First-principles data

Formula	Symmetry	Case	Theory	V/N [A^3/atom]	experiment
ordered BaZr0.5Ti0.5O3	P4mm, no. 99	initial space group Cm	DFT (PBE)	14.2	-
W2SSe3	P21/m	-	rev-vdW-DF2	20.0	-
ε-iron	-	(0001) in-plane biaxial strain of +1.5%	DFT (PBE)	10.4	unstrained Fe (Im-3m): volume 11.78 Å³/atom (diffraction)
Cd6S3Se2Te	Cm	+1% uniaxial strain along [100]	Stillinger-Weber (force field)	27.3	-
ordered AgCl0.5Br0.5	P4/mmm, no. 123	-	DFT (PBE)	21.7	-
ordered PbTi0.5Hf0.5O3	Pmm2, no. 25	(001) in-plane biaxial strain of -2%	optB88-vdW	13.7	-
N3 W4	I4/mmm, no. 139	pressure: 4 GPa	SevenNet-l3i5 (machine-learned potential)	11.2	-
Bi1 Li2 Nb1 O6	R3, no. 146	-	PET-OMat-S (machine-learned potential)	12.4	-
Ge1 O8 Si2 W1	C2/m, no. 12	uniaxial [010] strain of +1%	DFT (PBE)	9.6	-
titanium dioxide (anatase)	-	-	SevenNet-0+D3(BJ) (machine-learned potential)	11.5	volume 11.37 Å³/atom (298 K, diffraction)
ordered CoAgIn1.5Al1.5	Pm, no. 6	(001) in-plane biaxial strain of -3%	DFT (PBEsol)	17.0	-
ordered GaTe0.25Se0.25S0.5	R3m, no. 160	-	SevenNet-0+D3(BJ) (machine-learned potential)	24.0	-
SiGe15	P3m1	-1% biaxial strain in the (0001) plane	DFT (PBEsol)	22.4	-
Cu2 O4 Sn1 Zn1	P-3m1, no. 164	(0001) in-plane biaxial strain of +1.5%	DFT (PBEsol)	13.3	-
ordered W0.25Mo0.75Ru	P-6m2, no. 187	-	MACE-MPA-0 (machine-learned potential)	14.9	-
ordered Pd2Si0.5Ge0.5	P-6m2, no. 187	-	RPBE	15.2	-
N2 O1 Si1 Ti1	Cc, no. 9	pressure: 4 GPa	r2SCAN meta-GGA	13.4	-
Ge2 Nb1 Si2 Ti3	Pmmm, no. 47	uniaxial [001] strain of -2%	PET-OMAD-S (machine-learned potential)	15.2	-
Au1 Cu3 Sn4	C2/m, no. 12	(001) in-plane biaxial strain of +1.6%	DFT (PBEsol)	19.7	-
ordered CsPbBr1.5Cl1.5	R-3m, no. 166	(0001) in-plane biaxial strain of +1%	rev-vdW-DF2	40.3	-
C1 Re2 Si1 Y1	Cmcm, no. 63	-	PET-OMat-S (machine-learned potential)	15.7	-
NbC (niobium carbide)	F-43m, no. 216	-	PET-MAD-S 1.6 (machine-learned potential)	14.1	NbC (Fm-3m): volume 11.16 Å³/atom (diffraction)
B4 Cr3 Mn1 Ni2	Cmcm, no. 63	-	DFT (PBE)	8.8	-
ordered In0.4Ga0.4Al0.2N	R3m, no. 160	-	DFT-LDA	10.2	-
La2 O6 Ti1 Zn1	R-3, no. 148	-	DFT (PBEsol)	12.1	La2 O6 Ti1 Zn1 (P21/c): volume 12.33 Å³/atom (diffraction)
O2 Sc1 Tl1	R-3m, no. 166	-	DFT-LDA	13.9	-
Ag1 S3 V1	R3c, no. 161	-	MACE-MPA-0 (machine-learned potential)	18.7	-
NaCl-type lanthanum monotelluride	-	-	DFT (PBE)	34.1	volume 33.22 Å³/atom (diffraction)
Cd2 Hg1 Se6 Zn3	P3m1, no. 156	-	Stillinger-Weber (force field)	25.1	-
WS2 (tungsten disulfide)	P63/mmc, no. 194	(0001) in-plane biaxial strain of +2%	PBE+D3(BJ)	18.0	unstrained WS2 (P63/mmc): volume 17.68 Å³/atom (diffraction)
rock salt iron(II) oxide	-	(001) in-plane biaxial strain of +1%	SevenNet-0 (machine-learned potential)	10.5	unstrained FeO (Fm-3m): volume 10.12 Å³/atom (298 K, diffraction)
Ge2 Mn1 O7 Rb4	P-1, no. 2	-	PBE+U	21.1	-